Calculated properties

Fe2PtNi9 (space group Cmmm) by DFT-PBEsol => unit-cell edge length a 5.004 Å, cell length b 15.01 Å, cell length c 3.509 Å, theoretical density 10.52 g/cm^3, average distance from each atom to its closest neighbor 2.448 Å
TaBiSe$_{4}$ (space group P$\bar{6}$m2) by PBE+D3(BJ) => unit-cell edge length a 3.556 Å, cell length c 13.20 Å, theoretical density 8.107 g/cm^3, average distance from each atom to its closest neighbor 2.751 Å, smallest first-neighbour distance of selenium 2.628 Å, maximum distance from Se to its first-shell neighbors 2.875 Å
NbSiO$_{4}$ (space group Cmmm), at 3 GPa by DFT-PBEsol => unit-cell edge length a 6.513 Å, cell length b 6.395 Å, cell length c 2.754 Å, theoretical density 5.355 g/cm^3, average distance from each atom to its closest neighbor 1.822 Å, ⟨d⟩ from the Nb site to its 6 NNs 2.026 Å
In3Ga5Se6S2 (space group P3m1), -1% biaxial strain in the (0001) plane by r2SCAN+D3(BJ) => unit-cell edge length a 3.770 Å, cell length c 32.77 Å, theoretical density 5.069 g/cm^3, average distance from each atom to its closest neighbor 2.483 Å, smallest first-neighbour distance of indium 2.497 Å, maximum distance from In to its first-shell neighbors 2.779 Å
Mg2NiF6 (space group P42/mnm) by PBE+U => unit-cell edge length a 4.694 Å, cell length c 9.270 Å
AlScN$_{2}$ (space group Pm) by DFT-PBEsol => unit-cell edge length a 5.248 Å, cell length b 3.030 Å, cell length c 7.387 Å, theoretical density 4.239 g/cm^3, average distance from each atom to its closest neighbor 2.091 Å, cell angle beta (conventional cell) 90.13 °
Lu4Ho8Co3Pb2 (space group I4/mmm) by DFT-PBE => unit-cell edge length a 9.649 Å, cell length c 9.562 Å
Cr$_{4}$Bi$_{2}$O$_{11}$ (space group C2/m) by PBE+U => unit-cell edge length a 14.43 Å, cell length b 3.771 Å, cell length c 10.04 Å, cell angle beta (conventional cell) 132.3 °
AlCuPd$_{2}$ (space group P$\bar{6}$m2), at 4 GPa by DFT (r2SCAN) => unit-cell edge length a 2.773 Å, cell length c 16.52 Å, theoretical density 9.157 g/cm^3, average distance from each atom to its closest neighbor 2.535 Å, ⟨d⟩ from the Pd site to its 12 NNs 2.733 Å
NbMo3S8 (space group Imm2), -0.5% biaxial strain in the (001) plane by PBE+D3(BJ) => unit-cell edge length a 3.173 Å, cell length b 23.70 Å, cell length c 5.535 Å, theoretical density 5.083 g/cm^3, average distance from each atom to its closest neighbor 2.405 Å, smallest first-neighbour distance of niobium 2.430 Å
ZrTiCN (space group P4/mmm) by DFT (r2SCAN) => unit-cell edge length a 3.206 Å, cell length c 4.435 Å, theoretical density 6.016 g/cm^3, average distance from each atom to its closest neighbor 2.218 Å, smallest first-neighbour distance of nitrogen 2.218 Å, maximum distance from N to its first-shell neighbors 2.267 Å
Sn$_{6}$LaCa (space group P4/mmm), biaxial ε$_{∥}$ = +1%, (110) plane by DFT-PBEsol => unit-cell edge length a 4.725 Å, cell length c 9.488 Å, theoretical density 6.986 g/cm^3, average distance from each atom to its closest neighbor 3.315 Å, smallest first-neighbour distance of calcium 3.315 Å, maximum distance from Ca to its first-shell neighbors 3.368 Å
SnSi$_{2}$Ge$_{3}$ (space group I$\bar{4}$m2) by DFT-PBEsol => unit-cell edge length a 4.044 Å, cell length c 17.20 Å, theoretical density 4.637 g/cm^3, average distance from each atom to its closest neighbor 2.450 Å, smallest first-neighbour distance of silicon 2.420 Å, maximum distance from Si to its first-shell neighbors 2.431 Å
cubic TiC, at 2 GPa by DFT (r2SCAN) => unit-cell edge length a 4.322 Å, theoretical density 4.926 g/cm^3, average distance from each atom to its closest neighbor 2.161 Å, smallest first-neighbour distance of carbon 2.161 Å, maximum distance from C to its first-shell neighbors 2.161 Å, volume change -0.753 % [experiment: TiC (NaCl (B1) type, Fm-3m) at ambient pressure: a = 4.329 Å (stoichiometric composition); TiC (cubic, Fm-3m) at ambient pressure: density 4.93 g/cm³ (293 K)]
MgZn7S6Se2 (space group P3m1), +1.5% biaxial strain in the (0001) plane by DFT (r2SCAN) => unit-cell edge length a 3.939 Å, cell length c 25.15 Å, theoretical density 4.091 g/cm^3, average distance from each atom to its closest neighbor 2.363 Å, smallest first-neighbour distance of zinc 2.331 Å, maximum distance from Zn to its first-shell neighbors 2.458 Å
Pb$_{2}$Cs$_{2}$Cl$_{3}$Br$_{3}$ (space group P$\bar{4}$m2), biaxial ε$_{∥}$ = +2%, (001) plane by DFT-PBEsol => unit-cell edge length a 5.863 Å, cell length c 11.43 Å, theoretical density 4.335 g/cm^3, average distance from each atom to its closest neighbor 3.115 Å, smallest first-neighbour distance of cesium 4.016 Å, maximum distance from Cs to its first-shell neighbors 4.174 Å
Si$_{2}$CGe (space group P3m1) by DFT-PBEsol => unit-cell edge length a 3.435 Å, cell length c 11.77 Å, theoretical density 3.889 g/cm^3, average distance from each atom to its closest neighbor 2.055 Å
simple cubic As by PBE+D3(BJ) => unit-cell edge length a 2.692 Å, theoretical density 6.374 g/cm^3, average distance from each atom to its closest neighbor 2.692 Å, minimum pair distance r$_{min}$ around As sites 2.692 Å [experiment: As (grey, rhombohedral, R-3m): density 5700 kg/m³]
Ti$_{2}$MnCuF$_{11}$ (space group C2/m) by PBE+U => unit-cell edge length a 8.893 Å, cell length b 6.609 Å, cell length c 7.617 Å, cell angle beta (conventional cell) 117.0 °
B-Nb$_{2}$O$_{5}$ by DFT-PBE => unit-cell edge length a 12.88 Å, cell length b 4.941 Å, cell length c 5.636 Å, theoretical density 5.067 g/cm^3, cell angle beta (conventional cell) 103.7 ° [experiment: a = 12.73 Å (crystal structure determination, on the paper's own axes), density 5.29 g/cm³ (B, X-ray)]
HfZrSr$_{2}$O$_{6}$ (space group P4/mmm) by DFT (r2SCAN) => unit-cell edge length a 4.128 Å, cell length c 8.258 Å, theoretical density 6.385 g/cm^3, average distance from each atom to its closest neighbor 2.228 Å, smallest first-neighbour distance of zirconium 2.064 Å, maximum distance from Zr to its first-shell neighbors 2.081 Å
InSc$_{3}$N$_{4}$ (space group R$\bar{3}$m), uniaxial [1$\bar{1}$00] strain of +2.4% by DFT-PBE => unit-cell edge length a 3.288 Å, cell length c 31.27 Å, theoretical density 5.279 g/cm^3, average distance from each atom to its closest neighbor 2.264 Å, smallest first-neighbour distance of nitrogen 2.247 Å, maximum distance from N to its first-shell neighbors 2.378 Å
AgNaH$_{2}$O$_{2}$ (space group Pma2), biaxial ε$_{∥}$ = +1.2%, (010) plane by DFT-PBEsol => unit-cell edge length a 6.313 Å, cell length b 6.608 Å, cell length c 2.972 Å, theoretical density 4.417 g/cm^3, average distance from each atom to its closest neighbor 1.404 Å, smallest first-neighbour distance of oxygen 0.984 Å
Ag$_{8}$YK (space group C2/m) by DFT-PBE => unit-cell edge length a 13.72 Å, cell length b 4.525 Å, cell length c 7.672 Å, theoretical density 7.229 g/cm^3, average distance from each atom to its closest neighbor 2.886 Å, cell angle beta (conventional cell) 107.2 °